Simulation summary

TaHf4C4N [C2/m] by DFT-r2SCAN → net spin moment 0.0 Bohr magnetons per atom
ScBiBa2O6 [Fm-3m] by r2SCAN+rVV10 → shear modulus μ 91 GPa, elastic modulus (E) 226 GPa
Sr6Ge2V3O16 [I4/mmm] by DFT-r2SCAN (remark: the magnetic order is undecided) → largest atom-resolved magnetic moment 0.85 μ_B, magnetic polarization J 0.11 T, absolute DOS spin polarization at EF 98 %, ferromagnetic stabilization energy relative to the lowest competing magnetic order 0.0 meV per magnetic atom
BeCN2 [I-42d], (110) surface by DFT-r2SCAN → semi-local DFT ionization potential (IP) 7.08 eV, EA (semi-local DFT) 2.19 eV
hexagonal close-packed Pt, (0001) surface by DFT-r2SCAN → vacuum work function 5.8 eV; vs lab value: Pt (Fm-3m): work function 5.3 eV (in vacuum)
Ta24ScAs16S16 [Pm] by DFT-r2SCAN → enthalpy of formation -0.9 eV per atom
SrCaMgTeO6 [Pc] by DFT-r2SCAN → shear modulus μ 79 GPa, elastic modulus (E) 199 GPa
Zr32N43 [Cm] by DFT-r2SCAN → net spin moment 0.0 Bohr magnetons per atom
AlInMgO4 [P4122], neutral O-site vacancy (V_O), oxygen-rich environment by DFT-r2SCAN → E_f 4.6 eV
CuLa2Ca2Sb4S12 [P1] by DFT-r2SCAN → net spin moment 0.0 Bohr magnetons per atom
Sb2Te3 [Pnma] by r2SCAN+D4 → shear modulus μ 7 GPa, elastic modulus (E) 20 GPa; vs lab value: Sb2Te3 (R-3m): shear modulus 18 GPa (polycrystal, 300 K, resonant ultrasound), Young's modulus 45 GPa (polycrystal, 300 K, resonant ultrasound)
Sn2Ba5O9 [I4/mmm] by DFT-r2SCAN → average volume per atom 17 Å³/atom
LiYC6Te2 [P21/m] by r2SCAN+rVV10 → calculated VBM–CBM gap 0.0 eV
Fe8TaSc3 [P-4m2] by DFT-r2SCAN → calculated VBM–CBM gap 0.0 eV
AlB2-type ScB2, (0001) surface by DFT-r2SCAN → vacuum work function 3.3 eV; vs lab value: ScB2 (P6/mmm): work function 2.8 eV (Richardson value, stabilized emission, thermionic emission)
HfPbO3 [R-3c] by DFT-r2SCAN → density ρ 10.35 g cm⁻³, formation energy ΔEcp relative to the most competing phases 30 meV atom⁻¹, energy of cohesion 6.29 eV per atom
Li13GaNb14O28 [P-3] by DFT-r2SCAN → enthalpy of formation -2.5 eV per atom
Pt7Ag5B2 [P31m] by DFT-r2SCAN → enthalpy of formation -0.1 eV per atom
AlCoFe6Zr4 [P-3m1] by DFT-r2SCAN → enthalpy of formation -0.3 eV per atom
Ta3BiO9 [P-3m1] by DFT-r2SCAN → enthalpy of formation -2.7 eV per atom
SnZrO3 [R-3] by DFT-HSE06 → calculated smallest direct band-gap energy Eg,dir 3.80 eV
ThNa2N2 [P-3m1], (0001) surface by r2SCAN+rVV10 → semi-local DFT ionization potential (IP) 1.65 eV, EA (semi-local DFT) -0.63 eV
Ba3AlO3NHF [Pnma] by DFT-HSE06 → calculated VBM–CBM gap 4.7 eV
Zn3Zr2Li [P4332] by DFT-r2SCAN → mean E_vac for a set of vacancies 1.74 eV
YCaSi2Te6 [P21], (10-1) surface by r2SCAN+rVV10 → vacuum work function 5.3 eV
InSbO4 [P21/c] by the study of doping limits (r2SCAN, against HSE06's band edges) → p-type Fermi level limit above Ev 1.73 eV, n-type Fermi-level limit below EC -1.30 eV
ordered Mg0.25Zn0.75Te [P-43m] by DFT-r2SCAN → compression modulus 46 GPa
FeSrSi4O10 [P4/ncc] by r2SCAN+U → enthalpy of formation -3.0 eV per atom
Al2Fe5Mn [P-4m2], (112) surface by RPBE (remark: on (112), next to Fe and Mn) → dissociative adsorption barrier of gas-phase N2 (RPBE) 0.42 eV, DFT-RPBE N2 dissociation barrier relative to the adsorbed molecule 0.84 eV, N2 dissociation TS energy (RPBE) 0.42 eV, RPBE dissociative adsorption energy of N2 (adjacent fragments) -0.98 eV
Mg2GeTe4 [I-4], interstitial Ag (Ag_i) by r2SCAN+rVV10 (remark: may include the filling of a band) → binding energy of a single interstitial Ag atom -0.56 eV
ordered CoGa0.75Al0.25 [I4/mmm] by DFT-r2SCAN → largest atom-resolved magnetic moment 0.67 μ_B, magnetic polarization J 0.00 T, absolute DOS spin polarization at EF 0.00 %, ferromagnetic stabilization energy relative to the lowest competing magnetic order -37 meV per magnetic atom
In23BeAg7MgAs16Se16 [P1] by HSEsol → formation energy ΔEcp relative to the most competing phases 19 meV atom⁻¹